compound & symmetry & case & functional & result & measured \\
\hline
Ba$_8$Sc$_3$Sb$_5$O$_{24}$ & Pm$\bar{3}$m, no. 221 & - & DFT (r2SCAN) & rigidity modulus 91 GPa; Young's modulus 228 GPa & - \\
LiAgPbTe$_2$ & P3m1, no. 156 & - & DFT (r2SCAN) & mass density 6.73 g cm⁻³; energy above the convex hull of competing phases 16 meV/atom; atomization energy per atom 2.94 eV atom⁻¹ & - \\
MoPt$_2$ (031) & Immm, no. 71 & - & DFT (r2SCAN) & surface energy σ 2.4 J/m2 & - \\
In$_3$GeO$_6$ & Cmc2$_1$, no. 36 & - & DFT (r2SCAN) & resistivity ρ at 300 K 32 μΩ cm & - \\
NiTiTe$_2$ (20$\bar{2}$1) & P$\bar{3}$m1, no. 164 & - & DFT (r2SCAN) & surface energy σ 0.4 J/m2 & - \\
Ir$_2$Pt$_3$P$_{10}$ & P2$_1$/c, no. 14 & - & HSEsol & calculated E$_g$^dir 1.61 eV; calculated band gap in the presence of spin-orbit coupling 1.31 eV; mass density 9.48 g cm⁻³; energy above the convex hull of competing phases 12 meV/atom & - \\
thortveitite-type Sc$_2$Si$_2$O$_7$ & - & - & DFT (r2SCAN) & rigidity modulus 78 GPa; Young's modulus 204 GPa & Young's modulus = 229 GPa (beta (type C), ceramic, 300 K, nanoindentation) \\
Al$_4$SnSb$_2$Te & I$\bar{4}$2m, no. 121 & temperature: 300 & Boltzmann equation in PET-MAD, on a structure that the potential relaxed and DFT didn't & highest principal lattice thermal conductivity at 300 K from the Peierls–Boltzmann equation with a machine-learned force field 30.33 W m-1 K-1; lattice thermal conductivity along the least conductive direction at 300 K (BTE, machine-learned potential) 28.50 W m-1 K-1; κ$_L$ anisotropy (max/min) at 300 K from the phonon BTE with an ML potential 1.06; mean phonon thermal conductivity κ$_{ph}$ at 300 K for isotopically pure material (Boltzmann transport, machine-learned force field) 32.13 W m-1 K-1; relative coherence contribution to the lattice thermal conductivity at 300 K (BTE, machine-learned potential) 0.29 %; relative contribution of four-phonon processes to the scattering of heat-carrying modes at 300 K, from the Boltzmann transport equation with a machine-learned potential 17.5 % & - \\